Calculated properties

* PbGe2Se3 (space group P-3m1), +0.8% biaxial strain in the (0001) plane: LDA volume 23.1 Å³/atom
* Mo7Nb (space group C2/m): RPBE lowest optical phonon at the zone centre (negative if imaginary) 140.5 cm⁻¹
* O6TiZr2 (space group P-3m1), on the lattice of HfZr2O6: vdW-DF-cx calculated smallest direct gap 1.933 eV
* FeCoB2 (space group P21/m), +1.5% uniaxial strain along [001]: revPBE density of states within about 0.2 eV of the Fermi level 0.632 states/eV per atom, spin polarisation near the Fermi level -66.04 %, largest spin moment on one atom 1.100 μB
* S2Se6Sn3Ti (space group P3m1), at 4.5 GPa: PBE0 calculated smallest direct gap 1.359 eV
* AsCuILu (space group P3m1), on the lattice of LuCuPI: HSE06 calculated band gap 1.90 eV
* As2Co (space group Pnnm): PBEsol density of states within about 0.2 eV of the Fermi level 0.317 states/eV per atom
* Fe2PtPdNi8 (space group Pm), -4.5% uniaxial strain along [001], other dimensions held: EAM (force field) energy relative to the unstrained cell 21.43 meV/atom, uniaxial stress, positive in tension -14.10 GPa
* CaO6PbRu2 (space group I-42m): PBEsol (remark: doubtful: it includes the strain energy of another functional's geometry) formation energy -1.41 eV/atom
* GeSi5 (space group P3m1): optB88-vdW (remark: without LO-TO splitting) highest zone-center phonon frequency 492 cm-1
* GeO8Zr3 (space group P2/m): rigid-ion Morse (force field) bulk modulus 267 GPa
* In2SeS, sheet, +2% uniaxial strain in its plane, at right angles to a shortest lattice vector: PBEsol+D3 ionization energy 6.11 eV
* Gd2CuO4 (space group I4/mmm): PBEsol volume 12.5 Å³/atom; vs measured: volume = 12.85 Å³/atom (diffraction)
* macedonite (O3PbTi): optB88-vdW lowest optical phonon at the zone centre (negative if imaginary) 88.84 cm⁻¹
* BiIMn2 (space group P3m1): PBE net magnetic moment 0.00 μB/atom
* C7Si6Sn (space group R3m), +4.5% shear strain between [0001] and [1-100]: GFN1-xTB (tight binding) energy relative to the unstrained cell 7.377 meV/atom, shear stress 4.571 GPa
* Bi4IO4P (space group C2/m), -1% biaxial strain in the (010) plane: PBEsol lattice constant a 12.57 Å, lattice constant b 3.883 Å, lattice constant c 8.071 Å, density 9.243 g/cm³, mean distance to the nearest neighbour 2.415 Å, shortest distance from Bi to its first shell of neighbours 2.209 Å
* wurtzite ClCu: PBE hole mass (harmonic mean over directions) 0.908 m_e; vs measured: ClCu (F-43m): hole mass = 2 m_e
* MgHfO3 (space group P4mm): mBJ mean electron effective mass 0.51 m_e
* Hf2N (space group P4_2/mnm), +3.6% biaxial strain in the (001) plane: SevenNet-l3i5 (machine-learned potential) (remark: without LO-TO splitting) highest zone-center phonon frequency 422 cm-1
* In6SSe5, 2D sheet: PBE+D4 (remark: doubtful) electron affinity 4.45 eV
* Cr2Cu3Ir3 (space group P-4m2), at 15 GPa: MACE-MPA-0 (machine-learned potential) volume 12.4 Å³/atom
* FeO3Ru (space group R3m): PBE net magnetic moment 0.00 μB/atom
* zinc-blende CdS, -2% biaxial strain in the (001) plane: PBE volume 25.8 Å³/atom; vs measured: unstrained CdS (F-43m): volume = 24.81 Å³/atom (diffraction)
* HgSTe4 (space group Pmmn): PBEsol+D3(BJ) (remark: doubtful) density of states within about 0.4 eV of the Fermi level 0.630 states/eV per atom
* ordered PbS0.5Se0.5 (space group P4/mmm), +1.2% biaxial strain in the (001) plane: PET-MAD-S 1.6 (machine-learned potential) energy relative to the unstrained cell 3.227 meV/atom, mean in-plane stress, positive in tension 1.482 GPa
* 2H-AsIn, +2% uniaxial strain along [1-100], other dimensions held: GFN1-xTB (tight binding) energy relative to the unstrained cell 2.541 meV/atom, uniaxial stress, positive in tension 1.428 GPa
* HfOS (space group P213), -0.75% biaxial strain in the (001) plane: PBEsol hole mass (harmonic mean over directions) 0.584 m_e, energy relative to the unstrained cell 1.296 meV/atom, mean in-plane stress, positive in tension -1.754 GPa
* NbSi4C5 (space group I-4m2): PET-OMat-S (machine-learned potential) shear modulus (Hill average) 79.67 GPa, Young's modulus (Hill average) 210.6 GPa, elastic constant C11 404.7 GPa, elastic constant C12 43.83 GPa, elastic constant C13 132.1 GPa, elastic constant C33 346.4 GPa
* AlCl3 (space group C2/m): r²SCAN+D3(BJ)-ATM (remark: without LO-TO splitting) highest zone-center phonon frequency 449 cm-1
* Co4Fe2PbSi (space group R-3m): MACE-MPA-0 (machine-learned potential) (remark: without LO-TO splitting) highest zone-center phonon frequency 379 cm-1
* MgZn3O4 (space group Pm), at 8 GPa: HSE06@PBE calculated band gap 3.17 eV; vs measured: Mg0.25Zn0.75O (alloy, wurtzite, P63mc): band gap = 3.8 eV (film, 300 K, optical absorption)